Simulation summary

CaZn2Sb2 (P-3m1), at 3 GPa by TPSS → calculated E_gap 0.00 eV; vs measured: CaZn2Sb2 (P-3m1) at ambient pressure: band gap = 0.26 eV (polycrystal, thermal gap from the Seebeck maximum)
ZnSe, -2.4% uniaxial deformation along [001], cell otherwise fixed by DFT-PBEsol → calculated E_gap 1.28 eV; vs measured: unstrained ZnSe (F-43m): band gap = 2.6 eV (300 K)
InGaN2 (I-42d), on the lattice of YGaN2 by DFT (LDA) → calculated E_gap 0.00 eV; vs measured: In0.5Ga0.5N (alloy, wurtzite, P63mc): band gap = 1.75 eV (film, 295 K, optical absorption)
GaSb, (001) in-plane biaxial strain of +1% by PBE+SOC (remark: doubtful: so small a gap may close between the k-points) → calculated E_gap 0.04 eV; vs measured: unstrained GaSb (sphalerite, F-43m): band gap = 0.68 eV (298 K)
zincblende BeSe, at 3 GPa by HSE06@PBE → calculated E_gap 3.37 eV; vs measured: BeSe (F-43m) at ambient pressure: band gap = 4.2 eV
rutile MgF2, +2% uniaxial strain parallel to [001] by GW (G₀W₀@LDA) → calculated E_gap 11.57 eV; vs measured: unstrained MgF2 (P42/mnm): band gap = 12.2 eV
KTcS4 (I41/a) by DFT-PBEsol → calculated E_gap 0.41 eV
Sn2O (P-3m1) by DFT-r2SCAN → calculated E_gap 0.00 eV
SrPbF4 (P4/mmm) by HSE06@PBE → calculated E_gap 5.49 eV
In2AsN (P-4m2) by HSEsol → calculated E_gap 0.00 eV
CaO by GW (G₀W₀@PBE) → calculated E_gap 5.94 eV; vs measured: band gap = 7.0 eV
CaCl2 (Fm-3m) by DFT (LDA) → calculated E_gap 4.47 eV; vs measured: CaCl2 (Pnnm): band gap = 10.5 eV (single crystal, XPS and quantum yield)
zincblende BeS (F-43m), +1.6% uniaxial strain parallel to [111] by DFT (LDA) → calculated E_gap 2.82 eV; vs measured: unstrained BeS (F-43m): band gap = 5.5 eV
YSe (Fm-3m), in the YS lattice by DFT-PBE → calculated E_gap 0.00 eV; vs measured: unstrained YSe (Fm-3m): band gap = 0 eV (a metal, no gap)
bcc Ba, +2.4% uniaxial strain parallel to [111] by optB86b-vdW → calculated E_gap 0.00 eV; vs measured: unstrained Ba (Im-3m): band gap = 0 eV (a metal, no gap)
Al3P2Sb (I-4m2) by PBE+D3 → calculated E_gap 1.09 eV
antifluorite Rb2Se (Fm-3m) by DFT-HSE06 → calculated E_gap 2.77 eV
MgCu2-type SrAl2 (Fd-3m) by vdW-DF2 → calculated E_gap 0.00 eV
anatase TiO2 (I41/amd), (001) in-plane biaxial strain of +2% by GW (G₀W₀@PBE) → calculated E_gap 3.35 eV; vs measured: unstrained TiO2 (anatase, I41/amd): band gap = 3.26 eV
A15 Nb3Sn (Pm-3n), +1.5% biaxial strain in the (001) plane by DFT (LDA) → calculated E_gap 0.00 eV; vs measured: unstrained Nb3Sn (A15, Pm-3n): band gap = 0 eV (a metal, no gap)
chalcopyrite LiGaTe2 (I-42d) by DFT-r2SCAN → calculated E_gap 2.04 eV; vs measured: band gap = 2.41 eV
half-Heusler ScNiSb (F-43m), +1.2% uniaxial strain parallel to [001] by DFT-HSE06 → calculated E_gap 0.37 eV; vs measured: unstrained ScNiSb (F-43m): band gap = 0.38 eV (Arrhenius fit of resistivity)
InGa2PAs2 (I-4m2) by DFT-PBEsol → calculated E_gap 0.36 eV
LiNbO2 (P63/mmc) by HSE06@PBE → calculated E_gap 2.44 eV